Simulation summary

* Cs2IF in P4/nmm, no. 129: r²SCAN+rVV10 shifted to the HSE06 gap index of refraction at 589 nm for light polarized perpendicular to the c-axis 1.70, index of refraction for c-polarized light (589 nm) 1.69
* Rb2Cu2ThSe4 in C2/m: r²SCAN+rVV10 shifted to the HSE06 gap index of refraction at 589 nm for light polarized perpendicular to the ab-plane 2.51, refractive index for 589 nm light polarised parallel to the b-axis 2.71, real part of the refractive index for E ∥ a at 589 nm 2.85
* InSiS3 in P-31m: r²SCAN+rVV10 shifted to the HSE06 gap index of refraction at 589 nm for light polarized perpendicular to the c-axis 2.79, index of refraction for c-polarized light (589 nm) 2.55
* manganese platinum fluoride MnPtF6 in R-3, no. 148: r²SCAN+U shifted to the HSE06 gap index of refraction at 589 nm for light polarized perpendicular to the c-axis 1.86, index of refraction for c-polarized light (589 nm) 1.93
* ScNa3Sb2Te6 in C2/m, no. 12: r²SCAN+rVV10 shifted to the HSE06 gap refractive index for 589 nm light polarised parallel to the b-axis 4.70, RI at 589 nm (almost normal to the bc plane) 4.53, refractive index at 8° from [001] at a wavelength of 589 nm 3.78
* C18H13Cl2N3OS in P-1, no. 2: r²SCAN+rVV10 shifted to the HSE06 gap n (λ = 589 nm, E at 31° to b) 1.56, refractive index at 40° from [001] at a wavelength of 589 nm 1.98, refractive index at 589 nm for light polarized at 37° to a 2.23
* C10H14ClN5O4 in P21/m, no. 11: r²SCAN+rVV10 shifted to the HSE06 gap refractive index at 54° from [001] at a wavelength of 589 nm 1.54, refractive index for 589 nm light polarised parallel to the b-axis 1.88, refractive index at 589 nm for light polarized at 34° to a 1.95
* rubidium hydroxide in Cmc21, no. 36: r²SCAN shifted to the HSE06 gap real part of the refractive index for E ∥ a at 589 nm 1.58, refractive index for 589 nm light polarised parallel to the b-axis 1.59, index of refraction for c-polarized light (589 nm) 1.58
* barium erbium silver sulfide BaErAgS3 in C2/m, no. 12: r²SCAN shifted to the HSE06 gap RI at 589 nm (almost normal to the bc plane) 2.53, refractive index at 3° from [001] at a wavelength of 589 nm 2.58, refractive index for 589 nm light polarised parallel to the b-axis 2.62
* cesium gold iodide CsAuI2 in C2/m, no. 12: r²SCAN+rVV10 shifted to the HSE06 gap refractive index at 24° from [001] at a wavelength of 589 nm 1.94, refractive index for 589 nm light polarised parallel to the b-axis 1.95, refractive index at 589 nm for light polarized at 44° to a 2.30
* lithium scandium plutonium sulfide Li4Sc3PuS8 in R-3m, no. 166: r²SCAN shifted to the HSE06 gap index of refraction at 589 nm for light polarized perpendicular to the c-axis 3.00, index of refraction for c-polarized light (589 nm) 2.44
* sodium thallium indium iodide NaTl2InI4 in P2/m, no. 10: r²SCAN+rVV10 shifted to the HSE06 gap refractive index for 589 nm light polarised parallel to the b-axis 2.64, refractive index at 32° from [001] at a wavelength of 589 nm 2.65, refractive index at 589 nm for light polarized at 51° to a 2.67
* potassium silver indium fluoride KAgInF6 in C2, no. 5: r²SCAN shifted to the HSE06 gap refractive index at 36° from [001] at a wavelength of 589 nm 1.42, refractive index at 589 nm for light polarized at 38° to a 1.52, refractive index for 589 nm light polarised parallel to the b-axis 1.56
* InSnF5 in Immm: r²SCAN shifted to the HSE06 gap real part of the refractive index for E ∥ a at 589 nm 1.65, refractive index for 589 nm light polarised parallel to the b-axis 1.65, index of refraction for c-polarized light (589 nm) 1.68
* aluminum americium tantalum oxide AlAmTaO5 in C2/c, no. 15: r²SCAN shifted to the HSE06 gap refractive index at 22° from [001] at a wavelength of 589 nm 1.97, refractive index for 589 nm light polarised parallel to the b-axis 2.17, refractive index at 589 nm for light polarized at 47° to a 2.95
* Li2MnAsO7C in P21/m, no. 11: r²SCAN+U shifted to the HSE06 gap refractive index at 589 nm for light polarized at 14° to a 1.68, refractive index for 589 nm light polarised parallel to the b-axis 1.79, refractive index at 16° from [001] at a wavelength of 589 nm 1.87
* Hf2TiSe6 in C2/m: r²SCAN+rVV10 shifted to the HSE06 gap refractive index at 33° from [001] at a wavelength of 589 nm 3.37, refractive index at 589 nm for light polarized at 49° to a 4.62, refractive index for 589 nm light polarised parallel to the b-axis 4.98
* barium strontium aluminum arsenide Ba2SrAl2As4 in C2/m, no. 12: r²SCAN+rVV10 shifted to the HSE06 gap refractive index for 589 nm light polarised parallel to the b-axis 3.34, refractive index at 589 nm for light polarized at 22° to a 3.54, refractive index at 42° from [001] at a wavelength of 589 nm 4.08
* GdInI in P-3m1: r²SCAN+rVV10 shifted to the HSE06 gap index of refraction at 589 nm for light polarized perpendicular to the c-axis 2.37, index of refraction for c-polarized light (589 nm) 3.47
* Ta2O9Te2 in P21/c, no. 14: r²SCAN shifted to the HSE06 gap refractive index along a* (λ = 589 nm) 2.10, refractive index for 589 nm light polarised parallel to the b-axis 2.10, index of refraction for c-polarized light (589 nm) 2.12
* NaY2AgS4 in Imma: r²SCAN shifted to the HSE06 gap real part of the refractive index for E ∥ a at 589 nm 2.49, refractive index for 589 nm light polarised parallel to the b-axis 2.48, index of refraction for c-polarized light (589 nm) 2.48
* GeP7 in P21/c, no. 14: r²SCAN shifted to the HSE06 gap refractive index at 589 nm for light polarized at 13° to a 3.94, refractive index at 19° from [001] at a wavelength of 589 nm 4.13, refractive index for 589 nm light polarised parallel to the b-axis 4.24
* K2NaH2IO6·4H2O in P-1, no. 2: r²SCAN+rVV10 shifted to the HSE06 gap refractive index at 589 nm for light polarized at 41° to a 1.59, refractive index at 42° from [001] at a wavelength of 589 nm 1.61, n (λ = 589 nm, E at 51° to b) 1.62
* CoV3(PO4)4 in P1: r²SCAN+U shifted to the HSE06 gap refractive index at 9° from [001] at a wavelength of 589 nm 1.26, n (λ = 589 nm, E at 5° to b) 1.79, RI at 589 nm (almost normal to the bc plane) 1.95
* hexagonal zinc indium sulfide in P-3m1, no. 164: r²SCAN+rVV10 shifted to the HSE06 gap index of refraction at 589 nm for light polarized perpendicular to the c-axis 2.59, index of refraction for c-polarized light (589 nm) 2.66 [observed: ZnIn2S4 (R3m): refractive index 2.5 (single crystal, at 480 nm, interference fringes at 10 micrometre wavelength)]
* lead titanium oxide PbTi3O7 in P21/m, no. 11: r²SCAN shifted to the HSE06 gap index of refraction at 589 nm for light polarized perpendicular to the ab-plane 2.39, refractive index for 589 nm light polarised parallel to the b-axis 2.42, real part of the refractive index for E ∥ a at 589 nm 2.47
* CaTi4O8 in P-1: r²SCAN+U shifted to the HSE06 gap refractive index at 589 nm nearly normal to the ab plane 1.87, n (λ = 589 nm, E at 21° to b) 2.17, refractive index at 589 nm for light polarized at 50° to a 2.68
* InPS4 in P21/c: r²SCAN+rVV10 shifted to the HSE06 gap refractive index at 64° from [001] at a wavelength of 589 nm 2.30, refractive index for 589 nm light polarised parallel to the b-axis 2.44, refractive index at 589 nm for light polarized at 19° to a 2.47 [observed: InPS4 (I-4): refractive index 2.3495 (at 643.8 nm, in the basal plane)]
* RbCsGeOSeS in C2/m, no. 12: r²SCAN+rVV10 shifted to the HSE06 gap refractive index for 589 nm light polarised parallel to the b-axis 1.79, refractive index at 52° from [001] at a wavelength of 589 nm 1.90, refractive index at 589 nm for light polarized at 12° to a 2.06
* C6H6LiNO4 in P21/c, no. 14: r²SCAN+rVV10 shifted to the HSE06 gap refractive index at 589 nm for light polarized at 43° to a 1.50, refractive index for 589 nm light polarised parallel to the b-axis 1.86, refractive index at 42° from [001] at a wavelength of 589 nm 2.10
* VP2O7 in P-1, no. 2: r²SCAN+U shifted to the HSE06 gap refractive index at 35° from [001] at a wavelength of 589 nm 1.77, n (λ = 589 nm, E at 44° to b) 1.81, refractive index at 589 nm for light polarized at 21° to a 1.90
* Na4Sc3MoO8 in R-3m: r²SCAN+U shifted to the HSE06 gap index of refraction at 589 nm for light polarized perpendicular to the c-axis 2.08, index of refraction for c-polarized light (589 nm) 1.92